First-principles data

With HSE06@PBE, we obtain for GaAl5P5Sb (Cm, monoclinic) a theoretical VBM–CBM gap of 1.39 eV.

With revPBE, we obtain for galena (PbS) (Fm-3m) a theoretical VBM–CBM gap of 0.22 eV. When it is measured, the band gap is 0.41 eV (powder, diffuse reflectance).